BaCuSF (P4/nmm), using the r²SCAN-relaxed structure by DD-RSH-CAM with spin-orbit coupling => calculated E_g (direct) 3.74 eV; vs experimental value: band gap 3.2 eV (optical measurement)
1T-PtS₂, r2SCAN+rVV10 optimized structure by r2SCANh => calculated E_g (direct) 1.56 eV
BaLa₂In₂Se₇ (barium lanthanum indium selenide) (Pbam), r2SCAN+rVV10 optimized structure by HSE => calculated E_g (direct) 1.54 eV
K₂WO₄ (potassium tungsten oxide) (C2/m) by HSEsol => calculated E_g (direct) 6.36 eV
barite-type BaCrO₄ by PBE0 => calculated E_g (direct) 5.35 eV; vs experimental value: band gap 2.6 eV
paratellurite (TeO₂), using the r²SCAN-relaxed structure by r2SCANh => calculated E_g (direct) 4.17 eV; vs experimental value: smallest direct gap 3.79 eV (alpha-TeO2 (paratellurite), powder, diffuse reflectance spectroscopy)
orthorhombic PbBr₂ by r2SCANh => calculated E_g (direct) 4.25 eV; vs experimental value: optical gap 3.97 eV (8 K, polarized reflectance)
LaSbS₂Br₂ (P2₁/c), r2SCAN+rVV10 optimized structure by DD-RSH-CAM with spin-orbit coupling => calculated E_g (direct) 3.49 eV
wurtzite MgTe, r2SCAN+rVV10 optimized structure by r2SCAN0 => calculated E_g (direct) 4.42 eV; vs experimental value: band gap 3.49 eV (β, wurtzite, direct)
ilmenite-type CoTiO₃ by r2SCAN0 => calculated E_g (direct) 4.96 eV
Li₂SiO₃ (Cmc2₁) by GGA-PBEsol => calculated E_g (direct) 5.49 eV
SrGa2O4 (P21/c) by BLYP => calculated E_g (direct) 2.99 eV
monoclinic NaSbS₂ (C2/c) by r2SCANh => calculated E_g (direct) 1.72 eV; vs experimental value: NaSbS2 (alloy, Fm-3m): smallest direct gap 2.0 eV (film, optical absorption)
Sr2Si5N8 (Pmn21), on the r2SCAN structure by B3LYP => calculated E_g (direct) 4.95 eV; vs experimental value: optical gap 4.4 eV (approximate, reflection spectrum)
zircon-type HoVO₄ by revPBE (remark: 4f levels left out) => calculated E_g (direct) 2.91 eV; vs experimental value: band gap 3.79 eV (optical absorption)
Cs3Sb2I9 (P-3m1) by HSE => calculated E_g (direct) 2.00 eV
skutterudite CeFe₄P₁₂, using the r²SCAN-relaxed structure by HSE => calculated E_g (direct) 1.51 eV; vs experimental value: band gap 0.1 eV (filled skutterudite, NMR)
Tl₄PbTe₃ (thallium lead telluride) (I4/mcm), r2SCAN+rVV10 optimized structure by TASK => calculated E_g (direct) 1.02 eV; vs experimental value: band gap 0.19 eV (tetragonal, single crystal, ellipsometry / UV-vis diffuse reflectance)
RbTbSe2 (R-3m) by r2SCAN0 (remark: 4f levels left out) => calculated E_g (direct) 4.49 eV
BeI2 (I41/acd) by r2SCANh => calculated E_g (direct) 5.23 eV
celestine (SrSO4) (Pnma) by r2SCAN0 => calculated E_g (direct) 9.54 eV
Ru₂TiGe (ruthenium titanium germanide) (Fm3̄m) by r2SCAN+D4 => calculated E_g (direct) 0.40 eV
antifluorite Mg₂Ge, using the r²SCAN-relaxed structure by HSE06 with spin-orbit coupling => calculated E_g (direct) 1.68 eV; vs experimental value: smallest direct gap 1.64 eV
hercynite (FeAl₂O₄) by r2SCAN0 => calculated E_g (direct) 4.93 eV
γ-Si3N4 (Fd-3m) by vdW-DF3-opt2 => calculated E_g (direct) 3.40 eV; vs experimental value: band gap 5.05 eV (γ, spinel)
Bi₁₂GeO₂₀ (I23), using the r²SCAN-relaxed structure by G₀W₀@r2SCAN => calculated E_g (direct) 4.19 eV
defect chalcopyrite HgIn2Te4 (I-4) by vdW-DF3-opt2 => calculated E_g (direct) 0.38 eV; vs experimental value: band gap 0.86 eV
hexagonal LaBr₃ by BLYP => calculated E_g (direct) 2.72 eV; vs experimental value: optical gap 5.4 eV (10 K, synchrotron luminescence excitation spectra)
TlBiS₂ (thallium bismuth sulfide) (R3̄m) by HSE06+D3 => calculated E_g (direct) 0.74 eV; vs experimental value: band gap 0.4 eV
claudetite I (As₂O₃) by optB86b-vdW => calculated E_g (direct) 3.89 eV; vs experimental value: band gap 4.0 eV (monoclinic)
TlGaTe₂ (thallium gallium telluride) (I4/mcm) by optB86b-vdW => calculated E_g (direct) 0.41 eV
Bi2Hg3S2Cl8 (C2/m) by HSE06, corrected for spin-orbit coupling => calculated E_g (direct) 3.52 eV; vs experimental value: optical gap 3.26 eV (at an unstated temperature, by optical measurement)